First-principles data

formula; space group; case; method; remark; result; experimental value
ordered CuS0.5Te0.5; R3m, rhombohedral; -; DFT-PBEsol; -; volume 20.0 Å³/atom; -
Cd3Hg2Se4Te; Cm, monoclinic; -; MACE-MPA-0 (machine-learned potential); -; enthalpy of formation -0.44 eV atom⁻¹; -
Sr2Ca2Mg2P2BiSb; Cm, monoclinic; -; DFT-PBEsol; -; volume 28.1 Å³/atom; -
CrFePd8Au2; Fmmm, orthorhombic; -; DFT-PBEsol; not the ground state; bulk elastic modulus 187 GPa; -
Al2Te3; I4_1md, tetragonal; -; r2SCAN+D3(BJ)-ATM+SOC; -; calculated energy band gap 1.93 eV; Al2Te3 (hexagonal, P63mc): band gap 2.3 eV
CaAg2Zn2; I4/mmm, tetragonal; -; DFT-PBEsol; -; bulk elastic modulus 68 GPa; -
MgCdZnTeO6; R3, rhombohedral; -; SevenNet-l3i5 (machine-learned potential); -; bulk elastic modulus 125 GPa; -
Rh2ZnGa; P4/mmm, tetragonal; -; DFT-PBEsol; -; "elastic constant C13 158.1 GPa; elastic constant C33 303.6 GPa; elastic constant C44 111.5 GPa; ν_VRH 0.302; polycrystalline P-wave velocity 5.605 km/s; transverse sound velocity v_t of the polycrystalline aggregate 2.986 km/s"; -
Hg2Cd3SSe4; Imm2; -; DFT-HSE06; -; calculated smallest direct gap 0.803 eV; -
CaInGe; P3m1, trigonal; -; revTPSS; -; "electronic density of states near the Fermi level (within about 0.2 eV) 0.366 states/eV per atom; ⟨v_F⟩ 6.283 10⁵ m/s"; -
Na2MoBr6; R-3; -; TM; -; net magnetization 0.22 μB per atom; -
Cs2CaCd2S4; C2/m; -2.4% uniaxial strain along [100]; vdW-DF3-opt1; -; calculated smallest direct gap 1.820 eV; -
Ca2InGaN2; P4mm, tetragonal; under 9 GPa pressure; DFT-HSE06; -; lowest zone-centre optic mode frequency (negative when imaginary) 120.1 cm^-1; -
GeSi2; Imma, orthorhombic; under 4 GPa pressure; DFT-PBEsol; without LO-TO splitting; maximum zone-center phonon frequency (no LO-TO splitting) 519 cm^-1; -
Ag4CuGaAs; P4/mmm, tetragonal; -; DFT-PBEsol; -; bulk elastic modulus 102 GPa; -
TaAu5; C2/m, monoclinic; (001) biaxial strain, ε = +3%; DFT-PBEsol; -; "electronic density of states near the Fermi level (within about 0.2 eV) 0.546 states/eV per atom; E_strain 18.41 meV atom⁻¹; average in-plane stress (tensile positive) 5.380 GPa"; -
K2ZrCl2I4; C2/m; -; r2SCAN+D3(BJ)-ATM; doubtful; electron effective mass 1.21 m_0; -
P2SSe2; R-3m, rhombohedral; -; r2SCAN+D3(BJ); -; calculated energy band gap 0.30 eV; -
In7PSb6; I-4m2; -; M06-2X; -; calculated energy band gap 2.39 eV; -
PtRhCu10; C2/m; -; HISS; -; calculated energy band gap 0.00 eV; -
InGaAl3N5; R3m, rhombohedral; -; DFT-r2SCAN; -; hole effective mass (harmonic mean over directions) 0.739 m_0; -
A15 Ta3Au; -; -; DFT-PBEsol; -; volume 17.4 Å³/atom; volume 17.78 Å³/atom (diffraction)
ScCo2Pb; Fm-3m, cubic; -; DFT-PBEsol; without LO-TO splitting; maximum zone-center phonon frequency (no LO-TO splitting) 244 cm^-1; -
MgCuGa; I4mm, tetragonal; -; DFT-r2SCAN; -; "electronic density of states near the Fermi level (within about 0.2 eV) 0.284 states/eV per atom; ⟨v_F⟩ 10.52 10⁵ m/s; ħω_p (directional average) 7.850 eV; basal-plane Drude plasma energy ħω_p 7.869 eV; ħω_p,c 7.811 eV; ρ_0λ averaged over transport directions 9.645 10⁻¹⁶ Ω m²"; -